Calculated properties

At the PBEsol+U level, K3ErV2O8 (P-3m1) shows a max. atomic spin moment ms of 2.947 μB. According to Hartree-Fock, Cu_Cd (site 4 of 4) in Cd2HgS3 (Cm) (substitution level 1/12) has a max. atomic spin moment ms of 0.952 μB. At the DFT-r2SCAN level, a neutral Ga vacancy (site 4 of 5) in Ga5Al2As6Sb (R3m) (42-atom cell) shows a max. atomic spin moment ms of 0.271 μB. At the DFT (LDA) level, neutral V_N in C3N (Cmmm) (32-site supercell) (remark: doubtful: differences from other cells or methods may come from unequal k-meshes, smearings or other settings) shows a max. atomic spin moment ms of 2.959 μB. At the DFT-HSE06 level, Cl_O (next to 1 W) in ordered BaW0.5Mo0.5O4 (I-4) (substitution level 1/16) (remark: doubtful: differences from other cells or methods may come from unequal k-meshes, smearings or other settings) shows a max. atomic spin moment ms of 0.401 μB. Experiment gives Fe (γ (fcc), Fm-3m) an ordered moment of 0.7 μB (for Fe, approximate, metastable γ-Fe at low temperature). At the DFT-r2SCAN level, Fe (Fm-3m) (remark: doubtful) shows a max. atomic spin moment ms of 2.928 μB. Experimentally, YCo3 (R-3m) has an ordered moment of 0.4 μB (single crystal, for Co, polarised neutron diffraction). At the DFT-HSE06 level, YCo3 (C2/m) shows a max. atomic spin moment ms of 2.001 μB. At the DFT-PBEsol level, Se substituting for Br (site 1 of 2) in Cs4AuBr3 (Cmmm) (1 in 12) (remark: doubtful: two programs disagree under PBEsol) shows a max. atomic spin moment ms of 0.748 μB. At the r2SCAN+rVV10 level, Ca5MnP4 (Cm) (remark: not the ground state) shows a max. atomic spin moment ms of 4.234 μB. At the r2SCAN+rVV10 level, Cd_La in rhombohedral LaGaO3 (substitution level 1/8) shows a max. atomic spin moment ms of 0.070 μB. At the mBEEF level, the (110) surface of Cs2NaFeCl6 double perovskite (Fm-3m) (14.5 Å film) shows a max. atomic spin moment ms of 4.041 μB. At the DFT-HSE06 level, neutral V_B (site 1 of 2) in rhombohedral NdAl3B4O12 (40-site supercell) shows a max. atomic spin moment ms of 2.888 μB. According to DFT-r2SCAN, the (11-20) facet of SrIrCoO6 (P312) (10.1 Å slab) has a max. atomic spin moment ms of 1.911 μB. In experiments on MnC2N2S2 (C2/m), the ordered moment is 4.02 μB (for Mn, at 1.5 K, by neutron diffraction, on a powder). According to HLE17, MnC2N2S2 (P-1) has a max. atomic spin moment ms of 4.546 μB. According to r2SCAN+rVV10, Rb2NaMnO4 (P21/m) has a max. atomic spin moment ms of 1.531 μB. According to PBEsol+SOC, Ba3Rh2BiO9 (P-3m1) has a max. atomic spin moment ms of 0.842 μB and a magnitude of the largest atomic orbital magnetic moment of 0.061 μB. At the DFT-HSE06 level, CuNi2GeO6 (R3) (remark: doubtful) shows a max. atomic spin moment ms of 1.695 μB. According to r2SCAN+D3(BJ)-ATM, the (10-10) facet of BaRuV2O8 (P-3m1) (4.8 Å slab) has a max. atomic spin moment ms of 0.571 μB. At the BLYP level, Tl2ReCl6 (Fm-3m) (remark: not the ground state) shows a max. atomic spin moment ms of 2.306 μB. According to DFT-r2SCAN, neutral H_i in CsHSe (R3m) (36-site supercell) (remark: doubtful: two programs disagree under PBEsol) has a max. atomic spin moment ms of 0.586 μB. At the DFT-r2SCAN level, KNaEuNbO5 (P4/nmm) shows a max. atomic spin moment ms of 6.087 μB. According to DFT-r2SCAN, the (11-20) facet of Cr2MoVN4 (P-6m2) (6.9 Å slab) (remark: doubtful: differences from other cells or methods may come from unequal k-meshes, smearings or other settings) has a max. atomic spin moment ms of 2.696 μB. At the vdW-DF2 level, the (100) facet of Ni5O8 (C2/m) (4.5 Å slab) (remark: not the ground state) shows a max. atomic spin moment ms of 1.358 μB. According to DFT-r2SCAN, neutral V_Cr in KFeCr2O8 (C2/m) (36-site supercell) (remark: not the ground state) has a max. atomic spin moment ms of 3.976 μB.